Calculated properties

| crystal | space group | experimental value | method | E_f [eV/atom] |
|---|---|---|---|---|
| Nb₃Rh₈Pd₅ | #12 | - | DFT-r2SCAN | -0.41 |
| ThZrN2 | R-3m | - | DFT-r2SCAN | -1.79 |
| Ga(OH)₂Cl | #15 | - | DFT-r2SCAN | -1.41 |
| CrTiNb₁₀Te₁₆ | #6 | - | DFT-r2SCAN | -0.55 |
| RuZn | #129 | - | DFT (LDA) | -0.05 |
| La₂Po₂O | #72 | - | DFT-r2SCAN | -2.33 |
| TiNi₃ | #166 | TiNi3 (DO24, P63/mmc): formation enthalpy -140 kJ/mol | DFT-r2SCAN | -0.46 |
| DyAgS₂ | #166 | - | DFT-HSE06 | -1.51 |
| BiO₂ | #15 | - | DFT-HSE06 | -0.90 |
| GeB₃₁P₃₂ | #215 | - | r²SCAN+rVV10 | -0.44 |
| marcasite-type NiSe₂ | - | NiSe2 (Pa-3): formation enthalpy -108.9 kJ/mol (298 K, quoted from Gmelin's Handbook of Inorganic Chemistry) | r²SCAN+rVV10 | -0.34 |
| RbZr₆O₁₂ | #148 | - | DFT-r2SCAN | -3.40 |
| (NH₄)₃CsSn₄Cl₁₂ | #197 | - | r²SCAN+rVV10 | -0.98 |
| Ca₃Pd₃(BO₃)₄ | #220 | - | r²SCAN+rVV10 | -2.22 |
| AgAsS | #62 | - | DFT-r2SCAN | -0.12 |
| RbKO | #216 | - | DFT-r2SCAN | -1.11 |
| HfPt₅Ge | #123 | - | DFT-r2SCAN | -0.90 |
| Li3Ga2N3 | P3m1 | - | DFT-r2SCAN | -0.60 |
| Sc₂Ge₃Cl | #63 | - | r²SCAN+rVV10 | -1.01 |
| Cs₃TiMo₂(SO₄)₆ | #2 | - | r²SCAN+U | -1.96 |
| Al₃HS₄ | #5 | - | DFT-r2SCAN | -0.94 |
| TaPd₂ | #139 | - | DFT-r2SCAN | -0.45 |
| BeGaAlO₄ | #74 | - | DFT-r2SCAN | -2.70 |
| TaO | #189 | - | DFT-r2SCAN | -1.58 |
| ordered In₀.₂₅Al₀.₇₅N | #31 | - | DFT-HSE06 | -1.09 |
| LaAgOTe | #129 | - | r²SCAN+rVV10 | -2.13 |
| Bi2SeS2 | R-3m | - | HSE06+D3 | -0.38 |
| PtGe₂Se₆ | #12 | - | r²SCAN+D4 | -0.31 |
| L10 CoNi | P4/mmm | - | DFT-r2SCAN | -0.01 |
| NaCu₃Mn₄O₁₂ | #204 | - | DFT-r2SCAN | -1.59 |
| BaCN2 | R-3m | BaCN2 (phase not stated): formation enthalpy -63.8 kcal/mol (298 K) | r²SCAN+rVV10 | -0.88 |
| CrMn5RhIr5Pd | I4mm | - | DFT-r2SCAN | -0.40 |